Task: estimate the OFR2 result for WFe2Ni (No. 139).
Answer: mean atomic volume 11.7 Å^3/atom

Task: estimate the r2SCAN+D3(BJ) result for Ta2Se (No. 129) (uniaxially strained by -0.8% along [110]).
Answer: mean atomic volume 18.6 Å^3/atom
In the lab, unstrained Ta2Se (P4/nmm) shows a volume of 18.67 Å³/atom (diffraction).

Task: estimate the DFT (LDA) result for RbKI2O6 (No. 6).
Answer: calculated Eg (direct) 1.054 eV

Task: estimate the DFT-PBEsol result for Sr2TaNO3 (No. 63) (-2.4% (010) biaxial strain) (remark: doubtful).
Answer: static k value 79.1

Task: estimate the DFT-HSE06 result for GdYBi (I4/mmm).
Answer: net magnetization 2.85 μ_B/atom

Q: What does HISS give for TiRuFeGe (No. 216) (uniaxially strained by -1.5% along [001])?
A: The calculated Eg (direct) is 1.967 eV, the E_strained − E_unstrained is 3.442 meV atom⁻¹ and the uniaxial stress σ (positive in tension) is -5.889 GPa.

Q: What does EAM (force field) give for NiAgCu3 (No. 160) (remark: without LO-TO splitting)?
A: The maximum zone-center phonon frequency (no LO-TO splitting) is 258 1/cm.

Q: What does TPSS give for rock-salt zinc(II) selenide (+3% (001) biaxial strain)?
A: The mean atomic volume is 19.4 Å^3/atom.
When unstrained ZnSe (F-43m) is measured, the volume is 22.55 Å³/atom (diffraction).